With Stillinger-Weber (force field), we obtain for Cd4Se3S (P-43m, No. 215) (+0.5% biaxial strain in the (001) plane) an energy difference ΔE with respect to the unstrained lattice of 0.414 meV/atom and an average in-plane stress (σ_xx + σ_yy)/2 (tensile > 0) of 0.487 GPa.

Calculations on SnGe3SSe3 (Pmm2) with GGA-PBEsol yield a calculated energy band gap of 0.00 eV.

With SevenNet-0 (machine-learned potential), we obtain for Sn2PbSi2 (R3m) an average volume per atom of 30.7 Å³/atom.

With GGA-PBE, we obtain for α-gallium(III) oxide (R-3c, No. 167) (+1% biaxial strain in the (0001) plane, other dimensions held) an electron band mass of 0.20 m_e. Measurements on Ga2O3 (alpha (corundum, rhombohedral), R-3c) find an electron mass of 0.297 m_e (film, in the basal plane, infrared ellipsometry).

Calculations on GaZn3N (Pm-3m, No. 221) with AM05 yield a min. optical phonon freq. at Γ (imag. as negative) of 45.75 cm^-1.

Calculations on GaAgOTe (R3m, No. 160) (at 2 GPa) with GGA-PBE yield a density of electronic states g(E) within roughly 0.2 eV on either side of the Fermi level of 0.316 states/eV per atom.

With MS2, we obtain for PTO (PbTiO3) (Amm2, No. 38) (remark: doubtful: it includes the strain energy of another functional's geometry) an E_f of -2.34 eV/atom. When PbTiO3 (macedonite, P4mm) is measured, the formation enthalpy is -1198.7 kJ/mol (298.15 K).

With SevenNet-0+D3(BJ) (machine-learned potential), we obtain for MgBaLi2P2O8 (P-3m1, No. 164) a min. optical phonon freq. at Γ (imag. as negative) of -188.0 cm^-1.

With PBE+D3(BJ), we obtain for CsCl-type CsAu (Pm-3m) (at 6 GPa) an average volume per atom of 28.9 Å³/atom. Experimentally, CsAu (Pm-3m) at ambient pressure has a volume of 38.71 Å³/atom (diffraction).

With PET-OMat-S (machine-learned potential), we obtain for cobalt(II) selenide (CoSe) (P63/mmc, No. 194) (-2.4% uniaxial strain along [0001]) a min. optical phonon freq. at Γ (imag. as negative) of 70.00 cm^-1.

With GGA-PBEsol, we obtain for ZrPbS (P4/nmm) (at 1.5 GPa) (remark: doubtful) a DOS at E_F of 0.369 states/eV per atom.

Calculations on magnesium antimonide (Mg3Sb2) (P-3m1, No. 164) (on the lattice of Mg3Bi2) with WC (remark: doubtful: the gap is so narrow that the bands may be crossed or inverted) yield a calculated energy band gap of 0.11 eV. When unstrained Mg3Sb2 (P-3m1) is measured, the band gap is 0.8 eV.

Calculations on lead hafnate (PbHfO3) (I4/m, No. 87) with GGA-PBEsol yield a directionally averaged hole effective mass (harmonic mean) of 1.110 m_e.

Calculations on La3NbO7 (Cmcm) (-3% uniaxial strain along [100]) with GGA-PBE yield a directionally averaged hole effective mass (harmonic mean) of 2.507 m_e, an energy difference ΔE with respect to the unstrained lattice of 7.138 meV/atom and a σ (uniaxial, tension positive) of -4.817 GPa.

Calculations on α-NaS (P-62m) (+2.4% biaxial strain in the (0001) plane, other dimensions held) with GGA-PBE yield a directionally averaged hole effective mass (harmonic mean) of 1.106 m_e, an energy difference ΔE with respect to the unstrained lattice of 4.623 meV/atom and an average in-plane stress (σ_xx + σ_yy)/2 (tensile > 0) of 1.526 GPa.

Calculations on BeNaSb (P63/mmc, No. 194) (-2.4% biaxial strain in the (0001) plane) with GW (G₀W₀@PBE) yield a calculated energy band gap of 1.28 eV.

With r²SCAN, we obtain for Ni3LuCa2O7 (Pmmm, No. 47) a net spin moment of 0.31 μ_B/atom.

With GGA-PBEsol, we obtain for Mo2Ti (Fmmm, No. 69) an average volume per atom of 15.4 Å³/atom.

Calculations on GeScSbTe4 (I-4m2, No. 119) with PET-OMat-S (machine-learned potential) yield a min. optical phonon freq. at Γ (imag. as negative) of -105.6 cm^-1.

Calculations on AgNaB2C2 (P-3m1, No. 164) with PET-OMat-S (machine-learned potential) yield an E_f of 0.16 eV/atom.

With GGA-PBEsol, we obtain for LiSbHf2O6 (I-42m, No. 121) (at 4 GPa) a volumetric strain of -2.303 %.

Calculations on SnZrPb2O6 (P4/mmm, No. 123) with GGA-PBEsol (remark: doubtful) yield a directionally averaged hole effective mass (harmonic mean) of 0.501 m_e.

Calculations on KBBF (Be2KBO3F2) (R32, No. 155) (-0.75% biaxial strain in the (0001) plane) with PET-MAD-S 1.6 (machine-learned potential) yield an energy difference ΔE with respect to the unstrained lattice of 1.162 meV/atom and an average in-plane stress (σ_xx + σ_yy)/2 (tensile > 0) of -2.109 GPa.

Calculations on PbGeBi2 (R3m, No. 160) with PET-MAD-S 1.6 (machine-learned potential) (remark: doubtful: it relaxed to a cell whose proportions differ from the given one's by over 8%) yield a G_Hill of 2.21 GPa, an E_VRH of 6.47 GPa, a C11 of 32.92 GPa, a C12 of 30.14 GPa, a C13 of 30.12 GPa and a C33 of 38.46 GPa.

With GGA-PBEsol, we obtain for Ti2ScKO6 (Pmm2, No. 25) (at 5 GPa) a lattice parameter a of 3.351 Å, a lattice parameter b of 7.425 Å, a cell parameter along the c axis of 4.740 Å, a density ρ of 3.883 g cm⁻³, an average nearest-neighbor distance ⟨d_NN⟩ of 1.934 Å and a shortest K nearest-neighbour distance of 2.506 Å.

With PBE+D3(BJ), we obtain for ReMoS4 (R3m, No. 160) (at 4.5 GPa) a density of electronic states g(E) within roughly 0.2 eV on either side of the Fermi level of 0.560 states/eV per atom.

With HSE06+D3(BJ)-ATM, we obtain for BiLiO2 (R-3m, No. 166) a calculated minimum direct band gap of 2.424 eV.

Calculations on CrWP2Cl2 (P-6m2, No. 187) with r²SCAN yield a density of electronic states g(E) within roughly 0.2 eV on either side of the Fermi level of 0.795 states/eV per atom.

Calculations on CoRe6Mo (P-6m2, No. 187) (+3% biaxial strain in the (11-20) plane) with SCAN (remark: doubtful: the average over energy may be far from the value at the Fermi level itself, and can even change the other way) yield a density of electronic states g(E) within roughly 0.2 eV on either side of the Fermi level of 0.854 states/eV per atom.

With MACE-MPA-0+D3(BJ) (machine-learned potential), we obtain for LaScNb2O8 (C2) (remark: without LO-TO splitting) a highest-frequency Γ mode without LO–TO splitting of 777 cm^-1.

With GGA-PBE, we obtain for SnPbSeTe (R3m, No. 160) (-1.2% biaxial strain in the (0001) plane) an average volume per atom of 30.9 Å³/atom.

Calculations on Ca2TiMoO6 (P4/mmm) with WC yield a calculated energy band gap of 0.00 eV.